| Compound | Symmetry | Case | Functional | Remark | Result | observed |
|---|---|---|---|---|---|---|
| Zn3Mo | I4/mmm, No. 139 | - | r2SCAN | - | net magnetic moment μ 0.00 Bohr magnetons per atom | - |
| SbPS4 | P-1, No. 2 | - | r2SCAN+rVV10 | - | bulk elastic modulus 16 GPa | - |
| HfTh2B6C3 | P6/mmm, No. 191 | - | derived from Eliashberg theory (on r2SCAN's linear response, with PBEsol's spin-orbit correction) | - | thermodynamic critical magnetic field at 0 K 4 mT | - |
| Cs2GeTe3O12 | R-3m, No. 166 | - | r2SCAN | - | shear modulus G 93 GPa; E 228 GPa | - |
| cristobalite-type BAsO4 | I-4 | - | r2SCAN | - | bulk elastic modulus 58 GPa | bulk modulus = 49 GPa (powder, high-pressure X-ray diffraction) |
| Li2ZnSnSe4 | I-42m | (001) surface | r2SCAN+rVV10 | - | E_surf 0.53 J m-2 | - |
| CuGaAl4Se8 | P-42m | - | HSE06 | with a line 84% as strong at 276 cm⁻¹ | position of the strongest IR peak (HSE06) 363 cm⁻¹ | - |
| Sc4Co3Al16 | P4/mmm | - | r2SCAN | - | net magnetic moment μ 0.05 Bohr magnetons per atom | - |
| AlSiTe | R-3m, No. 166 | - | HSE06 | - | calculated band gap Eg 1.81 eV | - |
| AgMgCe | P-62m, No. 189 | - | r2SCAN | - | enthalpy of formation -0.20 eV atom⁻¹ | - |
| NiZr2As | P21/m, No. 11 | - | r2SCAN | - | shear modulus G 82 GPa; E 208 GPa | - |
| chalcopyrite CdSnAs2 | I-42d | temperature: 300 | Boltzmann equation in PET-MAD, on a structure that the potential relaxed and DFT didn't | - | average phonon broadening relative to mode frequency at 300 K from the BTE with a machine-learning force field 1.46 %; κC/(κP + κC) at 300 K (phonon BTE, ML potential) 1.31 %; 4ph share of the total scattering rate of heat-carrying phonons at 300 K (phonon BTE with an ML potential) 16.5 %; MFP below which phonons contribute 50% of κ_lat at 300 K (ML potential, BTE) 293.3 nm | - |
| delafossite YCuO2 | R-3m | - | r2SCAN | - | bulk elastic modulus 128 GPa | - |
| hexagonal GaYO3 | P63cm, No. 185 | - | r2SCANh | - | volume 12.2 Å³/atom | - |
| IrRhGd2 | Fm-3m, No. 225 | - | r2SCAN | - | enthalpy of formation -0.79 eV atom⁻¹ | - |
| InCd2CuSe4 | I-42m, No. 121 | - | Meep, on r2SCAN+rVV10 with the gap of HSE06 | - | polarization extinction ratio (PER) of the wire grid at 365 nm 8.5 dB; 365 nm transmittance as a wire-grid polarizer 77 % | - |
| NaTi(HPO4)(PO4) | Pc | - | r2SCAN+U | - | volume 11.1 Å³/atom | - |
| CoCs2SiO4 | Cmc21, No. 36 | - | r2SCAN+U | - | highest magnetic moment on any atom 2.47 Bohr magnetons; magnetisation μ0M 0.00 T; E(lowest non-FM order) − E(FM) -2 meV per magnetic atom | - |
| stannite CdCu2SiTe4 | I-42m, No. 121 | - | phonons at Γ and the response to a field (r2SCAN+rVV10) | - | εs (AMSET input) 12.5; effective polar optical phonon energy ħω_po 19 meV | - |
| Nd2Te4O11 | C2/c | - | HSE06 | 4f moments left out | net magnetic moment μ 0.00 Bohr magnetons per atom | - |
| TlSr3Li | Cmcm, No. 63 | - | r2SCAN | - | density 4.07 g/cm³; E_compound − E_competing phases 23 meV atom⁻¹; crystal binding energy relative to isolated atoms 2.05 eV atom⁻¹; density of states at the Fermi level 0.67 per eV per atom | - |
| NbZrN | P4/nmm, No. 129 | - | r2SCAN, from the optical spectrum | - | Drude plasma energy ħω_p 4.85 eV | - |
| SnSc2Sb | R-3m, No. 166 | - | r2SCAN, from the optical spectrum | - | Drude plasma energy ħω_p 3.92 eV | - |
| D88 Ti5Si3 | - | - | r2SCAN, for the best-conducting or the mean polarisation | above a zero of ε1 at 0.45 eV that is too damped to count | lowest plasmon energy (best-conducting or mean polarization) 18.25 eV | - |